Relaxed structures from a DFT study of Au on Zr's site in Pb2ZrTiO6 (R3m)

They can include metastable forms and reference structures, such as a clean host or a free molecule. Learned potentials proposed many of the starting structures, and made any amorphous part.

A periodic cell (1 Au, 36 O, 12 Pb, 6 Ti and 5 Zr atoms, charge +4, atomic moments summing to 0.9 μB), relaxed in r2SCAN with forces of up to 0.20 eV/Å left:
60
Lattice="5.7339 -6.621 -4.7477 -2.867 8.2762 -4.7477 5.7339 6.621 4.7477" pbc="T T T"
O 4.359 2.432 -7.719
O 3.134 0.074 -7.529
Ti 2.702 1.626 -6.217
O 5.526 -1.535 -5.488
O 2.811 3.32 -5.365
O 4.27 5.785 -5.403
O 4.364 1.021 -5.26
O 1.394 5.917 -5.195
Pb 5.54 3.283 -5.091
O 7.099 5.944 -5.115
Zr 5.77 -0.013 -3.954
Zr 2.825 4.975 -3.88
Zr 8.554 4.974 -3.938
O 7.356 -1.178 -3.182
O 1.28 8.704 -3.101
O 4.388 3.998 -2.982
O 1.34 4.027 -2.879
O 7.24 8.934 -2.852
O 4.306 -0.907 -2.841
O 5.937 1.695 -2.773
O 3.071 6.701 -2.798
O 4.113 9.183 -2.837
Pb 5.755 -3.291 -2.578
O 0.158 1.614 -2.564
Pb 2.817 1.791 -2.565
O 7.093 4.279 -2.622
Pb 8.696 1.666 -2.547
Pb 5.563 6.451 -2.504
Pb -0.169 6.91 -2.447
Ti 5.846 3.225 -1.654
Ti 2.889 -1.669 -1.575
Ti -0.11 3.414 -1.638
Ti 8.619 -1.592 -1.396
Ti 2.948 8.245 -1.413
O 2.608 0.146 -0.691
O 8.427 0.044 -0.594
O 5.185 5.026 -0.56
O 1.428 7.455 -0.618
O 2.688 9.979 -0.591
O 4.258 2.507 -0.523
O 10.062 2.532 -0.498
O 7.187 7.339 -0.498
O 4.337 12.369 -0.515
O 7.142 2.667 -0.428
O 1.682 2.946 -0.339
O 4.294 7.674 -0.34
Pb 5.709 10.134 -0.234
Pb 5.73 -0.063 -0.083
Pb 0.1 -0.026 -0.114
Pb 8.654 4.897 -0.14
Pb 3.166 4.606 0.197
Au 2.899 1.62 0.672
Zr 8.622 1.639 0.877
Zr 5.771 6.659 0.954
O 7.241 5.604 1.841
O 4.319 10.495 1.812
O 3.222 3.152 1.911
O 4.183 5.711 1.934
O 8.714 3.333 2.023
Pb 5.848 3.192 2.184

A periodic cell (1 Au, 78 O, 26 Pb, 13 Ti and 12 Zr atoms, charge +4, atomic moments summing to 0.9 μB), relaxed in r2SCAN with forces of up to 0.11 eV/Å left:
130
Lattice="11.4679 -3.3105 4.7477 8.6009 1.6552 -9.4954 2.867 8.2762 9.4954" pbc="T T T"
O 9.927 2.549 -7.588
Ti 8.603 1.682 -6.233
O 7.267 0.742 -5.267
O 13.051 0.694 -5.262
O 10.144 1.001 -5.275
O 8.486 3.324 -5.312
Pb 11.342 3.323 -4.886
Zr 11.494 -0.034 -3.855
Zr 17.236 0.027 -3.878
Zr 8.581 4.97 -3.843
O 12.938 -1.052 -2.868
O 18.66 -1.023 -2.867
O 15.65 -0.745 -2.87
O 10.028 3.88 -2.917
O 6.963 4.25 -2.875
O 11.686 1.752 -2.831
O 17.313 1.751 -2.841
O 5.983 1.733 -2.716
O 12.708 4.309 -2.709
Pb 8.583 1.619 -2.583
Pb 14.47 1.634 -2.468
Pb 11.422 6.631 -2.502
Ti 11.507 3.22 -1.606
Ti 5.586 3.404 -1.612
Ti 14.327 -1.648 -1.482
Ti 17.228 3.336 -1.508
O 14.205 0.02 -0.573
O 8.239 0.137 -0.648
O 12.937 7.25 -0.581
O 15.869 -2.302 -0.528
O 2.708 -0.017 -0.549
O 10.214 2.135 -0.538
O 4.492 2.375 -0.468
O 15.848 2.352 -0.527
O 18.698 2.598 -0.541
O 12.949 2.695 -0.501
O 7.624 3.002 -0.497
O 10.852 4.922 -0.536
O 17.085 4.971 -0.542
O 10.118 7.668 -0.508
Pb 5.799 0.017 -0.13
Pb 11.448 -0.047 -0.143
Pb 17.201 0.081 -0.136
Pb 14.428 4.983 -0.052
Pb 8.795 4.773 0.223
Au 8.641 1.638 0.662
Zr 2.923 1.627 0.9
Zr 14.281 1.678 0.86
Zr 11.487 6.664 0.884
O 9.757 0.352 1.703
O 7.002 1.151 1.678
O 7.299 5.43 1.701
O 12.622 0.958 1.845
O 9.045 3.224 1.814
O 12.941 5.64 1.846
O 11.682 -1.551 1.93
O 6.1 -1.521 1.902
O 4.385 0.643 1.936
O 15.721 0.592 1.903
O 3.014 3.39 1.92
O 14.493 3.384 1.931
O 20.289 3.405 1.918
O 18.638 5.564 1.873
O 9.877 5.81 1.907
O 15.665 5.864 1.918
O 11.668 8.339 1.943
Pb 14.273 -1.833 2.25
Pb 5.779 3.224 2.215
Pb 11.551 3.273 2.251
Pb 17.209 3.393 2.258
Pb 14.24 8.25 2.297
Pb 8.558 8.403 2.3
Pb 8.559 -1.608 2.358
Ti 5.685 -0.011 3.295
Ti 11.58 -0.036 3.283
Ti 20.09 4.943 3.257
Ti 14.344 4.963 3.265
Ti 8.609 5.037 3.383
O 7.332 -0.616 4.139
O 11.3 1.666 4.141
O 19.904 6.67 4.139
O 10.144 -0.947 4.163
O 13.009 -0.673 4.231
O 5.652 1.649 4.213
O 17.004 1.681 4.153
O 7.22 4.05 4.167
O 18.753 3.988 4.194
O 12.978 4.078 4.221
O 15.847 4.286 4.249
O 8.427 6.652 4.198
O 14.194 6.654 4.177
O 4.305 4.263 4.289
O 10.063 4.311 4.271
Pb 8.574 1.669 4.635
Pb 14.367 1.657 4.742
Pb 5.681 6.614 4.723
Pb 11.483 6.644 4.687
Pb 17.226 6.569 4.702
Zr 5.702 3.302 5.64
Zr 11.469 3.293 5.612
Zr 17.228 3.282 5.589
Zr 8.604 8.327 5.666
O 12.922 2.32 6.627
O 5.9 5.072 6.634
O 4.302 7.299 6.634
O 10.058 7.268 6.603
O 7.175 2.334 6.65
O 9.9 2.55 6.66
O 15.663 2.564 6.671
O 17.432 5.009 6.66
O 11.648 5.065 6.676
O 7.007 7.55 6.659
O 12.753 7.57 6.653
Pb 8.565 4.946 7.045
Pb 14.386 4.877 7.024
Pb 11.519 0.052 7.051
Ti 11.469 6.533 7.937
Ti 14.361 1.637 8.026
Ti 5.734 6.578 8.016
O 12.96 0.711 8.943
O 14.193 3.328 8.946
O 10.098 5.694 8.925
O 15.863 5.688 8.959
O 7.189 5.873 8.98
O 12.936 5.992 8.981
Pb 11.456 3.302 9.431
Zr 8.633 4.982 10.393
Zr 14.305 4.986 10.372
O 12.716 4.275 11.386
Pb 14.338 4.98 14.171

A periodic cell (1 Au, 36 O, 12 Pb, 6 Ti and 5 Zr atoms, charge +4, atomic moments summing to 0.9 μB), relaxed in r2SCAN with forces of up to 0.15 eV/Å left:
60
Lattice="5.7339 -6.621 -4.7477 -2.867 8.2762 -4.7477 5.7339 6.621 4.7477" pbc="T T T"
O 4.496 2.094 -7.825
O 1.654 2.6 -7.576
Ti 2.778 1.587 -6.181
O 4.216 0.644 -5.312
O 3.099 3.281 -5.332
O 7.065 5.585 -5.313
O 1.341 5.652 -5.264
O 4.264 5.908 -5.277
O 6.12 -1.798 -5.2
O -1.462 6.115 -5.136
Pb 5.68 3.297 -4.925
Pb -2.797 8.248 -4.761
Zr 5.724 0.014 -3.865
Zr 2.847 4.934 -3.865
Zr 8.604 4.965 -3.914
O 1.582 9.412 -2.99
O 4.292 -1.033 -2.872
O 7.383 -0.753 -2.855
O 2.649 6.759 -2.879
O 1.588 -0.683 -2.754
O 5.562 1.739 -2.796
O 1.452 3.851 -2.849
O 7.197 3.955 -2.782
O -1.269 4.256 -2.761
O 4.487 4.261 -2.847
O 8.38 6.732 -2.842
O 4.275 8.926 -2.793
Pb 5.74 -3.363 -2.515
Pb 2.85 1.594 -2.543
Pb 8.582 1.659 -2.475
Pb 5.698 6.509 -2.475
Pb 0.013 6.682 -2.529
Ti -0.088 3.318 -1.56
Ti 5.825 3.351 -1.566
Ti 2.895 -1.747 -1.522
Ti 8.595 -1.626 -1.407
Ti 2.906 8.195 -1.429
O 3.343 0.115 -0.587
O 1.295 2.007 -0.592
O 1.323 7.634 -0.56
O 8.832 -0.016 -0.514
O 7.015 2.345 -0.475
O 9.942 2.679 -0.485
O 4.011 2.875 -0.471
O 5.939 4.978 -0.546
O 4.136 7.214 -0.492
O 7.08 7.616 -0.454
O 3.063 9.914 -0.507
Pb 5.713 0 -0.053
Pb 8.587 4.948 -0.083
Pb 5.74 9.862 -0.056
Pb 2.788 4.858 0.065
Au 2.853 1.638 0.663
Zr 8.597 1.635 0.922
Zr 5.72 6.523 0.943
O 2.411 3.269 1.734
O 4.26 5.399 1.841
O 5.447 8.32 1.916
O 8.395 3.398 1.98
Pb 5.65 3.178 2.198

A periodic cell (1 Au, 78 O, 26 Pb, 13 Ti and 12 Zr atoms, charge +4, atomic moments summing to 0.9 μB), relaxed in r2SCAN with forces of up to 0.23 eV/Å left:
130
Lattice="11.4679 -3.3105 4.7477 8.6009 1.6552 -9.4954 2.867 8.2762 9.4954" pbc="T T T"
O 10.082 2.25 -7.612
Ti 8.615 1.662 -6.259
O 9.953 0.656 -5.302
O 15.719 0.718 -5.334
O 7.106 1.006 -5.286
O 8.815 3.292 -5.311
O 12.851 0.981 -5.224
Pb 11.396 3.383 -4.852
Zr 17.237 0.012 -3.904
Zr 8.568 4.953 -3.857
Zr 11.485 0.014 -3.807
O 17.017 1.762 -2.866
O 7.189 3.849 -2.885
O 10.255 4.305 -2.892
O 15.784 -0.959 -2.838
O 13.063 -0.75 -2.802
O 18.811 -0.726 -2.845
O 11.22 1.749 -2.759
O 5.496 1.779 -2.845
O 12.945 3.913 -2.83
Pb 8.603 1.626 -2.591
Pb 11.412 6.6 -2.499
Pb 14.469 1.607 -2.44
Ti 5.678 3.329 -1.58
Ti 11.617 3.378 -1.588
Ti 17.218 3.315 -1.508
Ti 14.32 -1.645 -1.447
O 3.114 0.014 -0.559
O 8.978 0.142 -0.612
O 6.968 2.016 -0.599
O 18.551 2.345 -0.567
O 9.604 3.045 -0.564
O 11.723 4.96 -0.56
O 14.51 0 -0.485
O 12.746 2.366 -0.474
O 15.686 2.632 -0.542
O 4.271 2.712 -0.489
O 6.369 4.849 -0.481
O 9.667 6.879 -0.519
O 12.775 7.623 -0.531
Pb 11.43 0.027 -0.079
Pb 17.224 -0.035 -0.131
Pb 5.79 -0.02 0.017
Pb 14.383 4.923 -0.045
Pb 8.588 5.001 0.127
Au 8.562 1.711 0.62
Zr 2.92 1.65 0.907
Zr 14.32 1.657 0.922
Zr 11.493 6.557 0.881
Zr 17.211 6.641 0.898
O 7.383 0.506 1.674
O 10.179 1.202 1.675
O 8.183 3.361 1.676
O 19.835 3.406 1.837
O 10.024 5.432 1.845
O 11.298 -1.493 1.901
O 4.584 0.94 1.872
O 14.209 3.438 1.894
O 15.81 5.64 1.938
O 7.425 5.903 1.853
O 18.811 5.887 1.915
O 11.258 8.332 1.85
O 12.849 0.731 1.964
O 15.956 1.011 2.026
O 2.717 3.369 1.953
O 13.055 5.917 1.96
Pb 8.612 -1.535 2.209
Pb 11.434 3.201 2.223
Pb 5.737 3.312 2.216
Pb 17.18 3.419 2.233
Pb 8.584 8.428 2.245
Pb 14.395 -1.788 2.267
Pb 14.275 8.178 2.309
Ti 19.982 4.977 3.24
Ti 11.565 -0.053 3.309
Ti 5.674 -0.018 3.337
Ti 14.323 4.935 3.306
Ti 8.627 5.046 3.349
O 9.947 -0.671 4.145
O 11.562 1.641 4.225
O 5.937 1.662 4.168
O 15.7 3.909 4.199
O 9.939 4.004 4.197
O 7.108 4.294 4.18
O 18.46 4.322 4.16
O 8.795 6.621 4.242
O 14.511 6.604 4.239
O 12.833 -0.955 4.261
O 4.18 4.027 4.272
O 12.88 4.278 4.287
O 20.257 6.48 4.313
Pb 8.639 1.643 4.639
Pb 14.277 1.683 4.723
Pb 17.209 6.634 4.719
Pb 5.68 6.683 4.716
Pb 11.54 6.665 4.684
Zr 5.768 3.327 5.588
Zr 11.455 3.316 5.629
Zr 17.2 3.344 5.631
Zr 8.609 8.28 5.642
O 15.783 2.294 6.64
O 12.897 7.248 6.64
O 7.149 7.304 6.644
O 10.025 2.311 6.657
O 7.34 2.622 6.652
O 13.041 2.557 6.653
O 5.597 5.072 6.656
O 11.273 5.072 6.729
O 17.089 5.052 6.651
O 4.467 7.582 6.669
O 10.227 7.612 6.656
Pb 11.508 0.047 7.035
Pb 8.535 4.909 7.042
Pb 14.35 4.947 7.082
Ti 14.343 1.659 8.025
Ti 5.728 6.579 8.012
Ti 11.472 6.58 7.954
O 12.817 0.968 8.949
O 8.786 3.337 8.962
O 14.45 3.318 8.979
O 7.074 5.663 8.97
O 12.811 5.718 8.991
O 18.585 5.696 8.953
O 15.741 5.864 8.984
O 9.945 6.129 9.008
Pb 11.488 3.233 9.429
Pb 2.904 8.254 9.464
Zr 14.293 4.978 10.432
O 8.487 6.776 11.397
O 12.948 3.878 11.5

A periodic cell (78 O, 26 Pb, 13 Ti and 13 Zr atoms), relaxed in r2SCAN:
130
Lattice="11.4679 -3.3105 4.7477 8.6009 1.6552 -9.4954 2.867 8.2762 9.4954" pbc="T T T"
O 10.015 2.316 -7.612
Ti 8.601 1.652 -6.24
O 9.979 0.727 -5.312
O 15.71 0.721 -5.309
O 7.113 0.921 -5.31
O 12.851 0.922 -5.304
O 8.714 3.305 -5.31
Pb 11.476 3.319 -4.776
Zr 11.464 0.004 -3.862
Zr 17.205 0.002 -3.86
Zr 8.597 4.952 -3.863
O 15.744 -0.983 -2.863
O 13.048 -0.765 -2.864
O 18.785 -0.77 -2.865
O 5.608 1.754 -2.871
O 11.336 1.757 -2.866
O 17.078 1.754 -2.859
O 7.149 3.973 -2.858
O 12.886 3.973 -2.866
O 10.191 4.206 -2.86
Pb 8.598 1.644 -2.442
Pb 14.339 1.656 -2.437
Pb 11.429 6.61 -2.431
Ti 14.333 -1.657 -1.487
Ti 5.73 3.299 -1.488
Ti 11.466 3.303 -1.485
Ti 17.201 3.301 -1.489
O 2.97 -0.002 -0.561
O 8.72 -0.006 -0.56
O 14.449 0 -0.559
O 7.103 2.369 -0.562
O 12.85 2.386 -0.563
O 18.583 2.395 -0.556
O 4.243 2.572 -0.559
O 9.981 2.572 -0.56
O 15.712 2.582 -0.561
O 11.584 4.955 -0.551
O 17.312 4.968 -0.565
O 9.967 7.326 -0.559
O 12.844 7.545 -0.554
Pb 5.738 -0.022 -0.033
Pb 11.444 -0.002 -0.031
Pb 17.194 -0.01 -0.03
Pb 14.327 4.943 -0.029
Pb 8.594 4.999 -0.035
Zr 2.875 1.646 0.889
Zr 14.331 1.64 0.891
Zr 8.593 1.67 0.884
Zr 11.466 6.613 0.888
Zr 17.199 6.61 0.893
O 11.353 -1.554 1.886
O 7.16 0.64 1.883
O 12.869 0.685 1.894
O 4.455 0.876 1.887
O 10.17 0.882 1.878
O 15.923 0.894 1.885
O 2.737 3.402 1.883
O 8.46 3.407 1.895
O 14.198 3.406 1.877
O 19.952 3.397 1.878
O 10.004 5.636 1.887
O 15.741 5.628 1.885
O 18.78 5.834 1.889
O 7.311 5.854 1.882
O 13.048 5.859 1.89
O 11.337 8.37 1.881
Pb 14.329 -1.706 2.313
Pb 8.573 -1.604 2.307
Pb 5.734 3.341 2.314
Pb 11.478 3.289 2.314
Pb 17.204 3.29 2.314
Pb 8.607 8.282 2.308
Pb 14.329 8.262 2.308
Ti 5.726 0.008 3.259
Ti 11.47 -0.008 3.256
Ti 8.605 4.965 3.258
Ti 14.335 4.963 3.259
Ti 20.064 4.976 3.261
O 12.836 -0.925 4.195
O 9.969 -0.731 4.181
O 17.308 1.641 4.191
O 5.85 1.653 4.186
O 11.569 1.653 4.188
O 4.245 4.044 4.191
O 9.971 4.043 4.194
O 15.711 4.034 4.183
O 7.108 4.239 4.185
O 12.845 4.229 4.186
O 18.584 4.212 4.185
O 8.713 6.62 4.19
O 14.444 6.615 4.191
O 20.176 6.604 4.202
Pb 14.338 1.646 4.718
Pb 8.611 1.663 4.718
Pb 5.735 6.63 4.722
Pb 11.471 6.615 4.72
Pb 17.201 6.644 4.72
Zr 5.735 3.313 5.637
Zr 11.472 3.309 5.637
Zr 17.198 3.319 5.634
Zr 8.603 8.269 5.636
O 10.016 2.326 6.633
O 15.75 2.317 6.633
O 7.319 2.547 6.63
O 13.05 2.536 6.633
O 5.618 5.067 6.639
O 11.341 5.063 6.632
O 17.069 5.064 6.635
O 7.142 7.304 6.635
O 12.879 7.291 6.632
O 4.45 7.517 6.632
O 10.186 7.51 6.64
Pb 11.482 0 7.057
Pb 8.601 4.95 7.066
Pb 14.337 4.976 7.065
Ti 14.335 1.661 8.009
Ti 5.728 6.602 8.009
Ti 11.467 6.617 8.011
O 12.852 0.919 8.937
O 14.447 3.308 8.94
O 7.115 5.706 8.94
O 12.854 5.704 8.937
O 18.579 5.701 8.936
O 9.985 5.889 8.944
O 15.715 5.884 8.935
Pb 11.456 3.289 9.47
Zr 14.325 4.964 10.388
O 12.884 3.962 11.387
O 8.474 6.707 11.386
Pb 14.34 4.958 14.212
